Cu1 Ga1 Ge1 S4 (space group I-4, #82) | DFT-HSE06 | average volume per atom 20.4 Å³/atom
PdSe (space group P42/mmc) | DFT-r2SCAN | average volume per atom 21.9 Å³/atom; vs experimental value: PdSe (P42/mbc): volume = 19.50 Å³/atom (153 K, diffraction)